Computed values

According to DFT-r2SCAN, CrCo3 (P-6m2, no. 187) has an E_form of 0.2 eV per atom.

At the DFT-r2SCAN level, La2CdN (Cmcm, no. 63) shows an E_form of -0.9 eV per atom.

According to DFT-r2SCAN, Ho6OsO12 (R-3, no. 148) has an E_form of -3.4 eV per atom.

At the DFT-r2SCAN level, SrCaYRuO6 (Pc) shows an E_form of -2.7 eV per atom.

According to DFT-r2SCAN, ScNi3Zn9 (C2/m) has an E_form of -0.3 eV per atom.

Experimentally, TaPd3 (I4/mmm) has a formation enthalpy of -144.4 kJ/mol, or -0.3742 eV/atom (direct synthesis calorimetry at 1473 K). According to DFT-r2SCAN, TaPd3 (Pm-3m, no. 221) has an E_form of -0.3 eV per atom.

According to DFT-r2SCAN, La2Zn3Al6 (P-62m, no. 189) has an E_form of -0.4 eV per atom.

At the DFT-r2SCAN level, YbIn3 (Pm-3m) shows an E_form of -0.5 eV per atom.

According to DFT-r2SCAN, Au2Cd3 (P-3m1, no. 164) has an E_form of -0.2 eV per atom.

According to r2SCAN+rVV10, TlAsO2 (Pca2_1, no. 29) has an E_form of -1.2 eV per atom.

According to DFT-HSE06, beta-lithium metagallate has an E_form of -2.1 eV per atom.

At the DFT-r2SCAN level, HfTaRe2 (Fm-3m, no. 225) shows an E_form of -0.4 eV per atom.

At the DFT-r2SCAN level, Pr6IrO12 (R-3, no. 148) shows an E_form of -3.0 eV per atom.

At the DFT-r2SCAN level, Sr3Ni4As4 (Immm) shows an E_form of -0.8 eV per atom.

According to r2SCAN+rVV10, Li3Ag (Fm-3m, no. 225) has an E_form of -0.1 eV per atom.

At the r2SCAN+rVV10 level, Hg3BeS4 (I-42m, no. 121) shows an E_form of -0.4 eV per atom.